Simulation summary

| compound | space group | system | method | remark | result | experimental value |
|---|---|---|---|---|---|---|
| PdPt | Fd-3m | - | WC | doubtful | density of states within about 0.4 eV of the Fermi level 1.524 states/eV per atom | - |
| ordered AlTe<sub>0.25</sub>Se<sub>0.5</sub>S<sub>0.25</sub> | P3m1 | - | PBE+D3(BJ) | - | electron effective mass 0.68 m_e | - |
| chalcopyrite copper gallium selenide | - | - | r²SCAN | - | theoretical smallest direct gap 0.566 eV | band gap = 1.7 eV (chalcopyrite, direct) |
| rhodium aluminide | Pm-3m | fixed RhIn cell | MACE-MPA-0 (machine-learned potential) | - | longitudinal speed of sound in a polycrystal 3.752 km/s; transverse speed of sound in a polycrystal 2.159 km/s; elastic Debye temperature 277.8 K | - |
| ordered V<sub>5</sub>Sn<sub>1.5</sub>Si<sub>1.5</sub> | P-62m | (10-10)-plane biaxial strain: -2.4% | PET-OMAD-S (machine-learned potential) | - | energy relative to the unstrained cell 14.55 meV/atom; mean in-plane stress, positive in tension -6.759 GPa | - |
| rubidium iron molybdate | P-3m1 | under uniaxial strain of -3% in the [1-100] direction | DFT-LDA | - | magnetic moment 0.1 μB/atom | - |
| ilmenite-type magnesium metasilicate | - | - | rigid-ion Morse (force field) | - | elastic constant C44 64.19 GPa; Poisson's ratio (Hill average) 0.322; longitudinal speed of sound in a polycrystal 9.002 km/s; transverse speed of sound in a polycrystal 4.617 km/s; elastic Debye temperature 733.3 K | C44 = 106 GPa (ilmenite, single crystal), Poisson's ratio = 0.24 (akimotoite), longitudinal speed of sound = 10.11 km/s (ilmenite, 298 K, isotropic aggregate (VRH)), transverse speed of sound = 5.9 km/s (ilmenite, 298 K, isotropic aggregate (VRH)), Debye temperature = 943 K (from elastic constants, from the density and sound velocities measured by Weidner and Ito) |
| Sr2ZrTiO6 | P4/mmm | - | HSEsol | - | theoretical band gap 3.2 eV | - |
| BeMg<sub>2</sub>S<sub>2</sub>Se | P3m1 | - | PBE0@PBE | - | theoretical smallest direct gap 4.173 eV | - |
| Ge<sub>7</sub>C | P3m1 | - | GFN1-xTB (tight binding) | - | density of states within about 0.4 eV of the Fermi level 0.155 states/eV per atom | - |
| L12 Pd<sub>3</sub>Au | Pm-3m | (110)-plane biaxial strain: +2% | PW91 | - | density of states within about 0.2 eV of the Fermi level 1.336 states/eV per atom | - |
| CdMnS2 | P-3m1 | - | SevenNet-l3i5 (machine-learned potential) | not the ground state | formation energy -0.5 eV/atom | - |
| hcp elemental tin | - | at a pressure of 1.5 GPa | DFT-LDA | doubtful | mean Fermi velocity 12.43 10⁵ m/s | - |
| RuCo<sub>5</sub>Ni | Cm | under uniaxial strain of -2.4% in the [010] direction | GGA-PBE | - | magnetic moment 1.2 μB/atom | - |
| BiVNiO6 | Cc | - | HSE | - | magnetic moment 0.2 μB/atom | - |
| InAlSe3 | P63/mmc | - | PET-OMat-S (machine-learned potential) | - | volume 25 Å³/atom | - |
| Al<sub>3</sub>V<sub>3</sub>N<sub>8</sub> | P-6 | shear strain of +1.5% between the [1-100] and [0001] directions | DFT-LDA | - | energy relative to the unstrained cell 0.370 meV/atom; shear stress 0.646 GPa | - |
| Ba2AlTaO6 | Fm-3m | started as Fm-3m | GW (G0W0 from PBE) | - | theoretical smallest direct gap 5.271 eV | - |
| WTeO<sub>6</sub> | R-3 | - | DFT-LDA | doubtful: it includes the strain energy of another functional's geometry | energy relative to the P4mm structure -53.72 meV/atom | - |
| Ru<sub>5</sub>Ga<sub>3</sub> | Cmmm | fixed Ni<sub>5</sub>Ga<sub>3</sub> cell | GGA-PBE | - | magnetic moment 0.1 μB/atom | - |
| HfZrSi2Se8 | I-4m2 | - | GGA-PBE | without LO-TO splitting | highest zone-center phonon 447 cm-1 | - |
| ordered WS<sub>1.75</sub>Se<sub>0.25</sub> | P3m1 | under uniaxial strain of +2.4% in the [1-100] direction | PBE+D3(BJ) | - | volume 18 Å³/atom | - |
| scheelite-type potassium tetraoxotechnetate(VII) | I4<sub>1</sub>/a | at a pressure of 6 GPa | r²SCAN | without LO-TO splitting | highest zone-center phonon 969 cm-1 | - |
| L12 FeCu<sub>3</sub> | - | - | GGA-PBE | not the ground state | density of states within about 0.2 eV of the Fermi level 1.475 states/eV per atom; mean Fermi velocity 1.679 10⁵ m/s; spin polarisation near the Fermi level -83.85 %; shear modulus (Hill average) 25.51 GPa; Young's modulus (Hill average) 72.09 GPa; elastic constant C11 154.0 GPa | - |